Calculated properties

SevenNet-l3i5 (machine-learned potential) predicts that RbKCd2F6 (space group Fm-3m) has a bulk modulus B0 of 56 GPa.
Tersoff (force field) predicts that CSi3 (space group P3m1) (+0.5% uniaxial strain along [0001]) has an energy relative to the unstrained structure of 0.317 meV atom⁻¹ and a uniaxial stress (tension positive) of 1.419 GPa.
rev-vdW-DF2 gives W3SnS8 (space group Imm2) a mean atomic volume of 19 A^3/atom.
PBE0@PBE gives In2GaAlS6 (space group Cm) a calculated minimum vertical band gap of 3.130 eV.
PBE gives BaSr2Ti2SnO9 (space group P3m1) (+1% biaxial strain in the (11-20) plane) an a-axis length of 5.721 Å, a lattice parameter c of 7.051 Å, a density ρ of 5.621 g/cm³, a mean nearest-neighbour distance of 2.129 Å, a d_min(Ba–first shell) of 2.827 Å and a maximum distance from Ba to its first-shell neighbors of 2.969 Å.
In the lab, Si (Fd-3m) shows a volume of 20.02 Å³/atom (diffraction). PBE+D3(BJ) gives Si (space group Pm-3m) a mean atomic volume of 15 A^3/atom.
r2SCAN predicts that Rb2Nb4Cr2O13 (space group C2/m) has a largest atomic spin magnetic moment of 3.650 Bohr magnetons.
PET-OMAD-S (machine-learned potential) gives Mg2AgPt (space group Fm-3m) (at 8 GPa) a mean atomic volume of 15 A^3/atom.
AM05 gives NaLaZr2O6 (space group I-42m) a calculated minimum vertical band gap of 3.705 eV.
B3LYP predicts that GeSn2N4 (space group P21/m) (+3% uniaxial strain along [001]) has a calculated energy gap of 2.1 eV.
PET-OMAD-S (machine-learned potential) gives In2ScAlN4 (space group Pm) (+2% biaxial strain in the (100) plane) an energy relative to the unstrained structure of 9.411 meV atom⁻¹ and a mean in-plane stress σ∥ (positive = tensile) of 5.311 GPa.
When Si3N4 (amorphous) is measured, the electronic permittivity is 3.8. PBEsol gives gamma-Si3N4 a lowest zone-center optical phonon frequency (negative if imaginary) of 311.8 1/cm and an average high-frequency dielectric constant of 5.238.